DFT results

CdSnO₃ [#161] by MACE-MPA-0 (machine-learned potential) → V/N 12.8 Å3/atom
Zr6VSb2 [P-62m] by OFR2 → V/N 21.4 Å3/atom
Nb₂VS₆ [#8] by rVV10 → V/N 19.5 Å3/atom
Na₃BiO₄ [#13] by SevenNet-0 (machine-learned potential) → V/N 13.6 Å3/atom; vs observed: volume = 13.08 Å³/atom (diffraction)
MnRh₆Cd₄In [#38] by r2SCAN → V/N 16.1 Å3/atom
Sn4Ge3C [P-43m] by PBEsol → V/N 24.9 Å3/atom
LaSnSe [#129] by r2SCAN+SOC → V/N 28.6 Å3/atom
RbScTe₂ [#194] by PBEsol → V/N 32.8 Å3/atom
Ti3Rh6Sn2Ge [Immm] by PBEsol → V/N 14.8 Å3/atom
Mg₄As₃P₅ [#1] by MACE-MPA-0 (machine-learned potential) → V/N 24.7 Å3/atom
Ba₃CaAu₂O₄Cl₂ [#6] by TM → V/N 23.8 Å3/atom
Co5PtAl2 [Amm2] by PBEsol → V/N 11.7 Å3/atom
Ni₂SnS₄ [#227] by PET-OMat-S (machine-learned potential) → V/N 18.6 Å3/atom
Ir₃PtAl₄ [#123] by PBEsol → V/N 13.7 Å3/atom
La₃LuCr₄C₂Si₄ [#38] by PET-OMat-S (machine-learned potential) → V/N 18.0 Å3/atom
SrPdAuSn₂ [#129] by r2SCAN → V/N 24.0 Å3/atom